Simulation summary

[MACE-MPA-0 (machine-learned potential)] LiSrZnF6 (P312, no. 149), +1.5% biaxial strain in the (0001) plane: strain energy = 1.503 meV per atom, mean in-plane stress (negative in compression) = 1.120 GPa
[LMBJ] BaSrAlTaO6 (F-43m, no. 216) (remark: doubtful): hole effective mass (harmonic mean over directions) = 1.348 mₑ
[MGGAC] SiBr4 (I-43m, no. 217): computed smallest direct gap = 5.587 eV
[LDA] RbNa2BN2 (I4/mmm): electron effective mass m* = 0.38 mₑ
[PET-OMAD-S+D3(BJ) (machine-learned potential)] CsMgBr3 (P63/mmc, no. 194): average volume per atom = 29.6 Å³/atom
[HSE12] CuInSn (R-3m): computed band gap = 0.00 eV
[r²SCAN] La2S3 (R-3): static relative permittivity = 14.2; vs observed: La2S3 (γ, Th3P4-defect structure, I-43d): static permittivity = 17.2
[MS-B86bl] NaSr2AcTe4 (P2/m, no. 10): hole effective mass (harmonic mean over directions) = 0.602 mₑ
[HSE] CaSn2Sb (P4/mmm, no. 123), -1.5% biaxial strain in the (001) plane (remark: without LO-TO splitting): highest optical phonon frequency at Γ = 194 1/cm
[r2SCAN+D3(BJ)-ATM] LiLuRuH6 (F-43m, no. 216) (remark: without LO-TO splitting): highest optical phonon frequency at Γ = 1964 1/cm
[MS-B86bl] beta-GaS, +1% uniaxial strain along [11-20]: computed band gap = 1.83 eV; vs observed: unstrained GaS (P63/mmc): band gap = 2.53 eV
[r²SCAN] NiPtGe (F-43m, no. 216): average volume per atom = 15.0 Å³/atom
[GGA-PBEsol] Ag8Al (I4/mmm): bulk elastic modulus = 120 GPa
[LDA] RuAl2 (I4/mmm, no. 139), -2.25% uniaxial strain along [110]: computed band gap = 0.00 eV; vs observed: unstrained RuAl2 (Fddd): band gap = 0.3 eV (polycrystal, 95% dense, Arrhenius fit of resistivity above 500 K)
[r²SCAN] In2AlGaN2Sb2 (Pm) (remark: without LO-TO splitting): highest optical phonon frequency at Γ = 825 1/cm
[GGA-PBEsol] Fr4K2I5Br (C2/m, no. 12): average volume per atom = 51.7 Å³/atom